Calculated properties

Within MACE-MPA-0 (a learned potential that was trained on PBE), at its own relaxed structure and not DFT's, Na2SO3 (P-3) is found to have an average volume per atom of 14 Å3/atom. In the lab, it shows a volume of 13.10 Å³/atom (diffraction). Within optB88-vdW, zirconium disilicide (Cmcm, orthorhombic) is found to have an average volume per atom of 17 Å3/atom. When ZrSi2 (Cmcm) is measured, the volume is 16.79 Å³/atom (diffraction). Ag1 Bi1 P2 Se6 (R-3, rhombohedral) was studied in rev-vdW-DF2, where its average volume per atom equals 26 Å3/atom. Measurements on Ag1 Bi1 P2 Se6 (R-3) find a volume of 25.30 Å³/atom (293 K, diffraction). C3 Fe7 (Pnma, orthorhombic) was studied in BLYP, where its average volume per atom equals 10 Å3/atom. Experimentally, it has a volume of 9.31 Å³/atom (diffraction). CoB (Pnma) was studied in vdW-DF2, where its average volume per atom equals 8 Å3/atom. Measurements on it find a volume of 7.86 Å³/atom (diffraction). tungsten tetraboride (P63/mmc, hexagonal) was studied in revPBE, where its average volume per atom equals 8 Å3/atom. Within r²SCAN-L, defect chalcopyrite ZnGa2S4 (I-4) is found to have an average volume per atom of 21 Å3/atom. BiVO2(SeO3)2 (P21/c) was studied in optB88-vdW, where its average volume per atom equals 14 Å3/atom. When it is measured, the volume is 13.71 Å³/atom (293 K, diffraction). M'-type yttrium tantalate was studied in revPBE+D3, where its average volume per atom equals 12 Å3/atom. In the lab, it shows a volume of 12.25 Å³/atom (diffraction). Bi1 Sb1 Se2 Te1 (R3m, rhombohedral) was studied in revPBE (remark: it relaxed far from the starting structure), where its average volume per atom equals 40 Å3/atom. Within OFR2, germanium-I is found to have an average volume per atom of 22 Å3/atom. Experiment gives it a volume of 22.64 Å³/atom (298 K, diffraction). rubidium titanyl arsenate (Pna21, orthorhombic) was studied in r²SCAN+rVV10, where its average volume per atom equals 15 Å3/atom. Experiment gives it a volume of 14.78 Å³/atom (10 K, diffraction).